Ru2Sn13 [P-1] / r²SCAN / nearest-neighbour bond length d(Ru–Sn) 2.60 angstrom / first-neighbor distance r(Sn–Sn) 2.92 angstrom
C4H4CuIN2S [No. 2] / r²SCAN+rVV10 / n-type DOS effective mass 5.1 m_e / effective density of states for electrons at room temperature 2.9e+20 per cm³ / energy of the next conduction band above the lowest one 0.08 eV / effective mass of holes 10 m_e / density-of-states mass m_d* for holes 7.7 m_e / valence band effective density of states N_v at room temperature 5.3e+20 per cm³
Fe2(C2O4)(HPO4)2·2H2O [No. 2] / r²SCAN+U+rVV10 / 44 component of the elastic stiffness tensor in Voigt notation 36.0 GPa / 55 component of the elastic stiffness tensor in Voigt notation 16.1 GPa / 66 component of the elastic stiffness tensor in Voigt notation 20.4 GPa / 14 component of the elastic stiffness tensor in Voigt notation 6.5 GPa / 15 component of the elastic stiffness tensor in Voigt notation 5.0 GPa / 16 component of the elastic stiffness tensor in Voigt notation -1.0 GPa
La2Pt4Sn3Sb [No. 115] / r²SCAN / energy width ΔE of the hyperbolic window 0.00 eV / ⟨ε_2^inter⟩ (800–2500 nm) 28
RbCaBr2F [No. 123] / r²SCAN+rVV10 shifted to the HSE06 gap / n(0) 1.65 / optical dielectric constant 2.74 / index of refraction at 589 nm 1.68 / long-wavelength birefringence 0.053 / Δn at 589 nm 0.059 / Abbe number V_d 41
Hg(NO3)I [Pnma] / r²SCAN+rVV10 / density-of-states mass m_d* for holes 9.9 m_e / valence band effective density of states N_v at room temperature 7.8e+20 per cm³ / ΔE(VB1–VB2) 0.00 eV
alpha-PbO2-type magnesium hydride / r²SCAN / bulk modulus K 51 GPa [experiment: bulk modulus 44 GPa (295 K)]
Ag2PbNpBr8 [No. 2] / HSE / calculated VBM–CBM gap 1.79 eV